Simulation summary

L10 iron platinum, (001)-plane biaxial strain: +1%, cell clamped out of plane by PW91 -> density of electronic states g(E) within roughly 0.2 eV on either side of the Fermi level 0.630 states/eV per atom, Fermi-surface average of v_F 5.241 10⁵ m/s, DOS spin polarization near E_F -33.91 %, largest local magnetic moment (spin contribution) 2.889 Bohr magnetons [experimental value: FePt (P4/mmm): ordered moment 2.8 μB (for Fe, by neutron diffraction, on a bulk sample)]
alpha-trisilicon tetranitride, (0001)-plane biaxial strain: +1.5%, cell clamped out of plane by PET-OMat-S (machine-learned potential) -> strain energy E_s 7.487 meV atom⁻¹, average in-plane stress (tensile positive) 7.519 GPa
SnSSe (P3m1) by DFT-LDA -> computed bandgap 0.36 eV [experimental value: SnSSe (alloy, P-3m1): band gap 1.59 eV (nanostructure, diffuse reflectance)]
GeSiO4 (C2) by SevenNet-l3i5 (machine-learned potential) -> volume per atom 16.4 Å^3/atom
SrSnO3 (I4/mcm), on the lattice of SrTiO3 by PBE0 -> computed bandgap 5.70 eV [experimental value: unstrained SrSnO3 (Pnma): band gap 4.0 eV (approximate value)]
Hg2Zn2Se3Te (Pm) by DFT (PBEsol) -> volume per atom 26.9 Å^3/atom
Sc2AgAl (F-43m) by rev-vdW-DF2 -> density of electronic states g(E) within roughly 0.2 eV on either side of the Fermi level 1.435 states/eV per atom, Fermi-surface average of v_F 1.501 10⁵ m/s
In2SiGeO7 (Cm), in the Y2SiGeO7 lattice by DFT (PBEsol) (remark: doubtful) -> hole effective mass (harmonic mean over directions) 1.450 m_0
Pb2TiSnO6 (Pmm2) by DFT (PBEsol) -> computed bandgap 2.17 eV
tantalum monoarsenide (TaAs) (I4_1md) by DFT (PBE) -> incompressibility 179 GPa
VHf2TaO8 (P2/m) by DFT (PBE) -> ρ_calc 8.219 g/cm3, average nearest-neighbor distance 2.006 angstrom, lattice parameter a 4.778 angstrom, cell length c 9.584 angstrom, angle between the a and c axes of the conventional cell 90.78 degrees, ⟨d⟩ from the Hf site to its 6 NNs 2.104 angstrom
Ti2N2O (I4/mmm) by DFT (r2SCAN) -> E_form -2.19 eV/atom
SrHCl (P4/nmm) by RPBE (remark: without LO-TO splitting) -> highest phonon wavenumber at q = 0 (without LO–TO splitting) 903 cm⁻¹
AuAlAsI (R3m), under biaxial strain of +1.6% in the (0001) plane by HSE06@PBE -> computed bandgap 1.62 eV
SnSiSe4 (C2), (010)-plane biaxial strain: -4.5%, cell clamped out of plane by DFT (PBEsol) -> average nearest-neighbor distance 2.341 angstrom, shortest Si–X distance (X in the first shell) 2.253 angstrom, largest Si–ligand distance in the first coordination shell 2.291 angstrom
NaLiTa2O6 (R3) by HSE06@PBE -> computed minimum vertical band gap 6.429 eV